Simulation summary

Within r2SCAN, PbGe2 [Cm] is found to have a density of states within about 0.4 eV of the Fermi energy of 0.104 states/eV per atom. Within PBEsol, Ru2O3 [R-3c] is found to have a density of states within about 0.2 eV of the Fermi energy of 0.643 states/eV per atom. monoclinic Al2 As3 Ga2 P1 [Cm] was studied in r2SCAN+D3(BJ), where its enthalpy of formation equals -0.5 eV/atom. cubic Bi1 Mg1 Tl1 [F$\bar{4}$3m] was studied in r2SCAN+D3(BJ), where its enthalpy of formation equals -0.1 eV/atom. Within r2SCAN, hexagonal Ba1 Pd1 Sb1 [P$\bar{6}$m2] is found to have a conduction-electron mean free path at 300 K of 6.626 nm. Within LDA, trigonal ordered Zn$_{0.25}$Cd$_{0.75}$Te [P3m1] is found to have an electron effective mass of 0.07 m_e. Within PET-OMAD-S+D3(BJ) (machine-learned potential), MgIn2O4 [Imma] is found to have an average volume per atom of 12 Å³ per atom. Within PBEsol, rhombohedral C1 O3 Sr1 [R3m] (+2% [1$\bar{1}$00] uniaxial strain, lateral dimensions fixed) is found to have a lowest q = 0 optical phonon frequency ν$_{opt}$ (minus sign if imaginary) of 102.1 1/cm, an average electronic part of the relative permittivity of 2.882 and a long-wavelength refractive index n$_∞$ averaged over polarisation directions of 1.698. Experiment gives unstrained C1 O3 Sr1 (Pnma) a refractive index of 1.61 (at 589 nm). tetragonal B1 Lu1 Pt1 Rh2 [P4/mmm] was studied in rev-vdW-DF2, where its B$_0$ equals 202 GPa. monoclinic La6 P2 S1 Se3 [C2] was studied in PET-OMat-S (machine-learned potential) (remark: without LO-TO splitting), where its top zone-centre optical mode equals 258 1/cm. Within PBEsol, ScZnIn [F-43m] is found to have a lowest q = 0 optical phonon frequency ν$_{opt}$ (minus sign if imaginary) of 168.3 1/cm. Within LDA, BaSrPdGa [R3m] is found to have a density of states within about 0.2 eV of the Fermi energy of 0.978 states/eV per atom and a ⟨v$_F$⟩ of 3.167 10⁵ m/s. Within PBEsol, cubic Cl6 Cs2 Si1 [Fm$\bar{3}$m] is found to have an enthalpy of formation of -1.6 eV/atom. cubic O6 Pb1 Sr2 Ti1 [Fm$\bar{3}$m] was studied in mBEEF, where its average volume per atom equals 14 Å³ per atom. triclinic Ag1 N2 Te1 [P$\bar{1}$] was studied in r2SCAN+D3(BJ), where its electron effective mass equals 0.80 m_e. ilmenite-type MgGeO3 [R-3] (-1.5% biaxial strain in the (10-10) plane) was studied in r2SCAN, where its calculated band gap E$_g$ equals 5.0 eV. In the lab, unstrained MgGeO3 (Pbca) shows an optical gap of 5.68 eV (polycrystal, 295 K, diffuse reflectance). Within PBEsol, rhombohedral H1 Na1 S1 Zn1 [R$\bar{3}$m] is found to have a lowest q = 0 optical phonon frequency ν$_{opt}$ (minus sign if imaginary) of 60.16 1/cm, an average electronic part of the relative permittivity of 4.591, a long-wavelength refractive index n$_∞$ averaged over polarisation directions of 2.143 and a birefringence n$_∥$ − n$_⊥$ relative to the optic axis of -0.196. Within PBEsol, Al2S2Se [Imm2] is found to have an enthalpy of formation of -1.0 eV/atom. rhombohedral Cd1 Mg1 Pd3 Si1 [R3m] (+1.6% [1$\bar{1}$00] uniaxial strain) was studied in r2SCAN+rVV10, where its density of states within about 0.2 eV of the Fermi energy equals 0.201 states/eV per atom. Within PET-OMat-S (machine-learned potential), monoclinic Bi1 La1 Na2 S2 Te2 [P2/m] is found to have an enthalpy of formation of -1.1 eV/atom. Within r2SCAN, tetragonal Ag1 Cs1 Po1 [P4/nmm] is found to have an average volume per atom of 39 Å³ per atom. Within PBEsol+U, tetragonal Cu1 In1 Mn2 Te4 [I$\bar{4}$2m] is found to have a total magnetic moment per atom of 0.0 Bohr magnetons per atom. Within HSE06, tetragonal Au2 La1 Si1 Zn1 [I$\bar{4}$m2] (remark: doubtful: it includes the strain energy of another functional's geometry) is found to have an enthalpy of formation of -0.6 eV/atom. Within rVV10, cubic Ag1 As1 Pd2 [Fm$\bar{3}$m] is found to have a calculated band gap E$_g$ of 0.0 eV. Within SOGGA11, orthorhombic Ge3 Ir1 Sr1 [Fmm2] is found to have a calculated band gap E$_g$ of 0.0 eV. rhombohedral Cs3 F4 Tl1 [R3m] (biaxially strained by +2% in the (0001) plane) was studied in HSE06, where its average volume per atom equals 28 Å³ per atom. Within vdW-DF2, LiCuInAlTe4 [I-4] is found to have an average volume per atom of 33 Å³ per atom. BaMgCu2P2 [P-3m1] (+1% biaxial strain in the (11-20) plane) was studied in r2SCAN (remark: without LO-TO splitting), where its top zone-centre optical mode equals 270 1/cm. Within PBEsol, Na2RuClBr5 [I4mm] is found to have a density of states within about 0.2 eV of the Fermi energy of 0.526 states/eV per atom, a spin polarization near E$_F$ of -98.83 % and a largest atomic spin magnetic moment of 1.273 Bohr magnetons. hexagonal C2 Nb4 P1 Zn1 [P$\bar{6}$m2] was studied in MACE-MPA-0 (machine-learned potential), where its enthalpy of formation equals -0.6 eV/atom. monoclinic Cs2 Hg1 Po2 [C2/m] (+0.5% [001] uniaxial strain) was studied in B1WC, where its calculated band gap E$_g$ equals 1.6 eV. Within PET-OMat-S (machine-learned potential), LaCu2Al3 [P6/mmm] is found to have an elastic stiffness coefficient c$_{44}$ of 71.46 GPa, a Hill-averaged Poisson ratio of 0.233, a polycrystalline longitudinal sound velocity of 5.517 km/s, a shear sound speed (polycrystalline) of 3.256 km/s and an elastic Debye temperature θ$_D$ of 411.1 K.